Computed values

| formula | symmetry | system | experiment | theory | mean atomic volume [A^3/atom] |
|---|---|---|---|---|---|
| ZrTiGeSi$_3$ | C2, No. 5 | - | - | DFT-HSE06 | 15.6 |
| HgAl$_2$PbBr$_4$ | C2/m, No. 12 | - | - | PET-OMat-S (machine-learned potential) | 34.5 |
| Ti$_2$Ir$_3$RhSn$_2$ | C222, No. 21 | - | - | PET-MAD-S 1.6 (machine-learned potential) | 15.7 |
| AlB3P2Sb2 | Cmm2 | - | - | PET-MAD-S 1.6 (machine-learned potential) | 16.9 |
| thallium bismuth disulfide | R3m, No. 160 | - | TlBiS2 (R-3m): volume 26.59 Å³/atom (295 K, diffraction) | HISS | 27.4 |
| AgRu$_2$ | I4/mcm, No. 140 | - | - | DFT-PBEsol | 15.5 |
| BeHF | I212121 | -3% biaxial strain in the (100) plane | - | r2SCAN+D3(BJ) | 9.4 |
| 3R-tungsten(IV) selenide | R3m, No. 160 | +1% (0001) biaxial strain | unstrained WSe2 (P63/mmc): volume 20.26 Å³/atom (diffraction) | r2SCAN+D3(BJ) | 20.9 |
| Cs2MoOBr5 | I4mm | +1.5% biaxial strain in the (001) plane | - | CHGNet 0.3.0 (machine-learned potential) | 37.5 |
| Sr$_3$OTe$_2$ | P$\bar{3}$m1, No. 164 | - | - | TM | 29.2 |
| silver aluminum ditelluride | P3m1, No. 156 | - | AgAlTe2 (I-42d): volume 29.31 Å³/atom (diffraction) | r2SCAN+D3(BJ) | 26.5 |
| Ca$_2$AuBi | Fm$\bar{3}$m, No. 225 | - | - | DFT-HSE06 | 27.5 |
| Ag2FeBr4 | Cmmm | - | - | HISS | 27.1 |
| BaRu$_2$Sb$_2$ | I4/mmm, No. 139 | - | - | DFT-r2SCAN | 24.7 |
| HfPdTe$_4$ | P$\bar{3}$m1, No. 164 | - | - | rSCAN | 29.6 |
| SrGaAlTe2S2 | Pnc2 | - | - | r2SCAN+D3(BJ)-ATM | 28.4 |
| V$_2$Cr$_3$ | I4/mmm, No. 139 | +1% (110) biaxial strain | - | MS0 | 12.0 |
| ordered InP$_{0.2}$Sb$_{0.8}$ | R3m, No. 160 | - | - | DFT-r2SCAN | 33.3 |
| Ga4AlN5 | I-4m2 | - | - | PET-MAD-S 1.6 (machine-learned potential) | 11.2 |
| magnesium monoxide | - | under uniaxial strain of -2% in the [001] direction | unstrained MgO (Fm-3m): volume 9.34 Å³/atom (296 K, diffraction) | DFT (LDA) | 8.9 |
| Zn$_2$Ga$_2$O$_5$ | R3m, No. 160 | - | - | vdW-DF3-opt1 | 10.9 |
| Nb2MoRh | Fm-3m | - | - | AM05 | 15.9 |
| PbGeSi$_6$ | Amm2, No. 38 | - | - | DFT-PBEsol | 22.3 |
| Na$_2$BaSrAs$_2$ | P$\bar{4}$m2, No. 115 | - | - | CAM-B3LYP | 33.0 |